Calculated properties

With r2SCAN meta-GGA, we obtain for 9R hexagonal perovskite CsCoF3 a volume of 16.5 Å³/atom. In the lab, it shows a volume of 16.69 Å³/atom (diffraction).
With HSEsol, we obtain for K3AsS4 in I-43m, No. 217 a volume of 27.4 Å³/atom.